Formula  Symmetry  System  Theory  Remark  Result  experiment
As1 Co2 I1  P-6m2, no. 187  -  DFT (PBEsol)  -  density of states within about 0.2 eV of the Fermi level 0.823 states/eV per atom; mean Fermi velocity 2.879 10⁵ m/s  -
As2 In3 P1 (110) surface  C222₁, no. 20  film thickness 11.4 Å  DFT (PBEsol)  -  theoretical band gap 0.96 eV  bulk As2 In3 P1 (alloy, F-43m): band gap = 0.7 eV (0 K, transmission edge and photoluminescence)
Pb2STe  C2/m  (010) surface, 17.6 Å film  DFT (PBE)  -  electron affinity 3.80 eV  -
Hf1 O4 Sn1 (001) surface  P2₁/c, no. 14  film thickness 8.1 Å  PBE0@PBE  -  ionization energy 8.26 eV  -
NbAs₂ (niobium diarsenide)  C2/m, no. 12  (010) facet, film thickness 6.8 Å  DFT-LDA  -  work function 4.78 eV  -
CaMn2Sb2  P-3m1  Sn substituting for Sb, 1 in 12  PET-OMat-S (machine-learned potential)  -  substitution energy 0.59 eV  -
Ge1 Si3 Ta1 Ti3  Pmm2, no. 25  substitutional vanadium on the Ti site (site 1 of 3), 1 out of 12  DFT (r2SCAN)  -  lattice constant a 3.568 Å; lattice constant b 4.494 Å; lattice constant c 7.510 Å; mean distance from the doped site to its 12 nearest neighbours 2.774 Å; change in volume per atom -0.635 %  -
WC-type niobium nitride  P-6m2, no. 187  neutral Nb monovacancy, Nb-rich case, periodic cell with 36 atoms  r²SCAN+rVV10  doubtful: it includes the strain energy of another functional's geometry  formation energy 3.64 eV  -
Li2Se  Immm  neutral Cu interstitial, under +0.5% of biaxial strain in the (110) plane, 24-atom cell, Li-rich  DFT (PBE)  -  formation energy 2.42 eV  -
Cs2NaSbCl6  P4/mmm  -  PBE+rVV10L  -  theoretical band gap 1.10 eV  -
Ni3PtSi4  Pm  neutral Pt-on-Ni antisite (site 2 of 3), 32-atom cell, from the pure elements  MACE-MPA-0 (machine-learned potential)  -  formation energy -0.18 eV  -
Al1 As1 Ga1 N1  P3m1, no. 156  -  optB88-vdW  -  density of states within about 0.4 eV of the Fermi level 0.111 states/eV per atom  -
Sr2ZrTiO6  I4/m  Ta substituting for Zr, 1 in 4  optB88-vdW  doubtful  net spin moment of the cell 0.253 μB; largest spin moment on one atom 0.041 μB  -
Al2 In1 N3  Cm, no. 8  -  PET-OMAD-S+D3(BJ) (machine-learned potential)  -  volume 11.8 Å³/atom  -
C15 CaIr₂  Fd-3m, no. 227  -  DFT (PBE)  -  density of states within about 0.4 eV of the Fermi level 0.877 states/eV per atom  -
In3Sb2As  Cmc21  -  DFT (PBEsol)  -  formation energy -0.10 eV/atom  -
Hf1 O8 Ru2 Ta1  C2/m, no. 12  -  SevenNet-0 (machine-learned potential)  -  formation energy -2.09 eV/atom  -
AlN (aluminum nitride)  -  substitutional Ge on the Al site in a sheet, 1 out of 16  DFT (PBE)  doubtful: it includes the strain energy of another functional's geometry  substitution energy 3.44 eV  -
rocksalt silver chloride (001) surface  -  film thickness 16.8 Å  DFT (PBEsol)  -  theoretical band gap 0.87 eV  bulk AgCl (Fm-3m): band gap = 3.2 eV (298 K)
4H-zinc sulfide (10-10) surface  -  film thickness 6.7 Å  HSEsol  -  ionization energy 6.66 eV  ZnS (phase not stated): ionisation energy = 7.5 eV (photothreshold)
Nb1 Ta1 Te8  P422, no. 89  -  PET-MAD-S 1.6 (machine-learned potential)  -  bulk modulus 29 GPa  -
Ba1 O6 Pb1 Ti2  I4mm, no. 107  substitutional F on the O site (next to 1 Ti), 1 out of 18  DFT (r2SCAN)  doubtful: it includes the strain energy of another functional's geometry  substitution energy -0.64 eV  -
Bi2 Ge1 Se1 Te3  R3m, no. 160  isolated sheet, 2 monolayers  LAK  doubtful: the k-points may have missed a band edge, or a crossing of bands  ionization energy 4.16 eV  -
Ge1 N4 Si1 Sn1  Pm, no. 6  substitutional Bi on the Ge site (site 2 of 2), 1 out of 4  DFT (r2SCAN)  doubtful  net spin moment of the cell 0.993 μB  -
Si3 Sn1  R3m, no. 160  substitutional Bi on the Si site (next to 4 Si), 8.33% Bi substitution  DFT (PBEsol)  -  lattice constant a 4.126 Å; lattice constant c 19.89 Å; mean distance from the doped site to its 4 nearest neighbours 2.708 Å; change in volume per atom 4.787 %  -
CsLuS2  R-3m  (11-20) surface, 5.9 Å film  DFT (r2SCAN)  -  mean distance to the nearest neighbour 2.830 Å; distance between the film's outermost nuclei 5.102 Å; shortest distance between two atoms 2.535 Å  -
Ge2Al2Se5  P-3m1  sheet, 1 layer  DFT (r2SCAN)  -  ionization energy 5.49 eV  -
As1 Ga3 N1 P1  P3m1, no. 156  -  SevenNet-l3i5 (machine-learned potential)  without LO-TO splitting  highest zone-center phonon frequency 469 cm-1  -
Cu1 S3 Sc2 Se1  P-6m2, no. 187  substitutional As on the Se site, 1 out of 4  DFT-LDA  -  density of states within about 0.4 eV of the Fermi level 0.462 states/eV per atom; net spin moment of the cell 0.000 μB; largest spin moment on one atom 0.000 μB  -
NaLiAl2O4  C2221  -  SevenNet-0 (machine-learned potential)  -  shear modulus (Hill average) 41.51 GPa; Young's modulus (Hill average) 106.2 GPa; highest zone-centre vibration of the computed cell 840.0 cm⁻¹; energy of mixing from LiAlO2 and NaAlO2 in the P41212 structure 19.11 meV/atom; Poisson's ratio (Hill average) 0.279; longitudinal speed of sound in a polycrystal 7.258 km/s  -
Li3Sb  Fm-3m  neutral H interstitial, 32-atom cell  DFT (r2SCAN)  -  largest spin moment on one atom 0.155 μB  -
ScCu2GaO4  P-3m1  (11-20) surface, 6.2 Å film  DFT-LDA  -  electron affinity 3.92 eV  -